r2SCAN run on rhombohedral LaCuO3 finished: cell volume per atom = 11.5 Å3/atom; vs lab value: volume 11.54 Å³/atom (diffraction)
HSE06 run on Li2SnF6 [P-31m] finished: calculated Eg = 7.85 eV
PBEsol run on Mg2Ir5B2Sb [P4/mbm] finished: cell volume per atom = 13.7 Å3/atom
r²SCAN+U run on monoclinic F7 La1 Ni1 [#4] finished: D_calc = 4.33 g/cm3
r²SCAN+rVV10 run on cubic Ag3 Nb1 S4 [#215] finished: cell volume per atom = 26.8 Å3/atom
HSE (33% exact exchange) defect energies in mass action run on GaAs:Be ([Be] = 10^18.3 cm⁻³, growth temperature 600 °C, anion share 0.5) (remark: an upper limit) finished: log₁₀ of the charge carried by compensating defects in e per cm³ = 12
HSE06 run on CuP3 [I-42d] finished: calculated direct gap Eg^dir = 1.14 eV, D_calc = 3.78 g/cm3, energy relative to competing phases = 86 meV atom⁻¹
VASP (PBEsol) run on InP, doped with 10^17.05 cm⁻³ Cd, grown at 800 °C with anion share 0.7 and 10^−4 bar of hydrogen, annealed at 600 °C finished: log10 of the hole concentration in cm⁻³ = 17.03, acceptor ionization energy EA = 0.0348 eV, log₁₀ of the charge carried by compensating defects in e per cm³ = 14.62, supersaturation (μ − μ_sat) = -0.676 eV
r²SCAN+rVV10 run on Mn(CN)2 [C2/m] finished: cell volume per atom = 14.3 Å3/atom
Our DFT code (PBEsol) run on Si: silicon with 3 N added, in charge state −1, structure c50244 finished: energy referenced to the starting point = -3.61 eV
Our DFT code (PBEsol) run on HfO2: monoclinic HfO2 with 1 Si added, and 1 Hf and 2 O removed, in charge state +2, structure a23e24 finished: energy referenced to the starting point = -0.17 eV
r2SCAN run on monoclinic Al1 Ir2 La2 [#15] finished: cell volume per atom = 22.4 Å3/atom
Our DFT code (PBE) run on Pt3Ru-covered Rh(111) at P = 10000 Pa and T = 250 °C finished: minimum site-exchange energy with the second layer = -0.24 eV, OH + H reaction barrier = 0.33 eV, log₁₀ of the cleaning time t_clean in s = -5.90
Our DFT code (r²SCAN) run on (Be, Te) co-doped GaAs–25% AlAs (10^18.35 cm⁻³ Be, 10^17.4 cm⁻³ Te) annealed at 400 °C after growth at 400 °C in 10^−1 bar of hydrogen at anion share 1 finished: log10 of the hole concentration in cm⁻³ = 18.20, supersaturation (μ − μ_sat) = -0.0735 eV
r2SCAN run on orthorhombic Ir2 Si2 Y1 [#62], non-spin-polarized finished: E_form = -1.14 eV/atom
the study of a defect (r²SCAN, against HSE06's band edges) run on tetragonal lanthanum copper oxysulfide [#129], point defect Na(Cu) finished: formation energy of the defect with the Fermi level at mid-gap, under growth conditions that favour it = 0.76 eV
DD-RSH-CAM with spin-orbit coupling run on monoclinic Bi1 Br1 I2 O6 [#5] finished: calculated Eg = 3.91 eV
r2SCAN run on hexagonal gadolinium oxychloride [#187] finished: E_form = -3.16 eV/atom; vs lab value: GdOCl (tetragonal, P4/nmm): formation enthalpy -983.7 kJ/mol (298 K)
r2SCAN run on orthorhombic Mo1 Ni1 Si1 [#62] finished: calculated Eg = 0.00 eV
r2SCAN run on Er2NiSn6 [Cmmm] finished: E_form = -0.46 eV/atom
PBE run on CsBaInTe3 [Cmcm], compare: mixture finished: PBE-optimized volume = 47.53 Å3/atom, GGA-PBE formation energy E_form = -1.079 eV/atom
Our DFT code (PBE, five facets) run on RhGa (B2) with Ga richness of 1 finished: contribution of {100} facets to the total surface area = 0.000 %, share of the leading facets = 59.0 %, spread of work function values = 221 meV, average surface stress = 2.34 N/m
VASP (PBEsol with hybrid band edges) run on niobium-doped WSe2 with a dopant concentration of 10^20.7 cm⁻³, annealed at 500 °C after growth at 500 °C, an anion share of 0.6 and a hydrogen partial pressure of 10^0 bar finished: log10 of the hole concentration in cm⁻³ = 20.70, log10 dopant solubility [cm^-3] = 21.35, supersaturation (μ − μ_sat) = -0.112 eV
Our DFT code (LDA) run on Si(111) functionalized with 1/3 ML each of CH3, H and SH under +2% strain (remark: counted from the hydrogen-terminated face) finished: surface stress change = 0.192 N/m
r2SCAN run on jadeite (NaAlSi2O6) finished: cell volume per atom = 10.1 Å3/atom; vs lab value: volume 10.04 Å³/atom (194 K, diffraction)
Our DFT code (r²SCAN) run on SnSe:Li ([Li] = 10^19.41 cm⁻³, growth temperature 610 °C, anion share 1) finished: log10 of the hole concentration in cm⁻³ = 20.26, log₁₀ of the charge carried by compensating defects in e per cm³ = 14.91, log10 dopant solubility [cm^-3] = 20.28, supersaturation (μ − μ_sat) = -0.193 eV
r2SCAN run on GdPtGe [Pnma] finished: maximum local magnetic moment = 7.06 μB, saturation magnetic polarisation Js = 0.00 T, magnitude of the spin polarization at the Fermi level = 0.0 %, lowest energy among non-FM spin configurations, referenced to FM = -7 meV per magnetic atom
r2SCAN run on orthorhombic Mg2 Nd1 Ni1 [#63] finished: E_form = -0.17 eV/atom
PBEsol run on AlAs (In knock-on, strain +2.3%) finished: Frenkel defect energy = 5.16 eV, relaxation volume ΔV per pair = -0.00746 Å^3
an optimally tuned hybrid (PBE-based) run on orthorhombic Br1 F3 Th1 [#62] finished: optimally tuned αSR = 46.9 %, quadratic spread of the Wannier function used to tune the functional = 2.56 Å²
r²SCAN+rVV10 run on tetragonal Cs1 Pt2 Zn2 (001) surface [#139] finished: workfunction = 1.80 eV
HSE (33% exact exchange) run on magnesium-doped GaN with a dopant concentration of 10^18.2 cm⁻³, annealed at 900 °C after growth at 1400 °C, an anion share of 1 and a hydrogen partial pressure of 10^−1 bar (remark: hydrogen from H2 or its compound with the anion, whichever gives it the lower chemical potential) finished: acceptor ionization energy EA = 0.461 eV